DFT results

YNiIn2 (space group Cmcm) was studied in r²SCAN, where its E_form equals -0.5 eV/atom.

Pd3B (space group Pnma) was studied in r²SCAN, where its E_form equals -0.3 eV/atom.

Within GGA-PBEsol, MgIn2 (space group I4/mmm) is found to have an E_form of -0.1 eV/atom.

Within r²SCAN, BaBiBS4 (space group C2/m) is found to have an E_form of -1.1 eV/atom.

TlCuSe (space group P4/nmm) was studied in r²SCAN, where its E_form equals -0.3 eV/atom. In the lab, TlCuSe (P4/nmm) shows a formation enthalpy of -80.5 kJ/mol (298 K, EMF).

KBaAlF6 (space group P3m1) was studied in r²SCAN, where its E_form equals -3.9 eV/atom.

Within r2SCAN+rVV10, petříčekite (CuSe2) is found to have an E_form of -0.1 eV/atom. In the lab, it shows a formation enthalpy of -43.1 kJ/mol, or -0.149 eV per atom (at 298 K, by calorimetry).

Within HSE, CaCuP (space group P63/mmc) is found to have an E_form of -1.0 eV/atom.

Ti2W (space group I4/mmm) was studied in BEEF-vdW, where its E_form equals 0.1 eV/atom.

Within r²SCAN, Ba2N (space group R-3m) is found to have an E_form of -0.6 eV/atom.

Within r²SCAN, CsPoF5 (space group P4mm) is found to have an E_form of -2.5 eV/atom.

TiTa3B4 (space group Pmm2) was studied in r2SCAN+rVV10, where its E_form equals -0.9 eV/atom.

Within r²SCAN, Hf2CuSb3 (space group P-4m2) is found to have an E_form of -0.4 eV/atom.

Within GGA-PBE, delafossite CuTaN2 (space group R-3m) is found to have an E_form of -0.5 eV/atom.

Within HSE, CuAlAsI (space group R3m) is found to have an E_form of -0.4 eV/atom.

Within r²SCAN, CaCu3Zn2 (space group Amm2) is found to have an E_form of -0.2 eV/atom.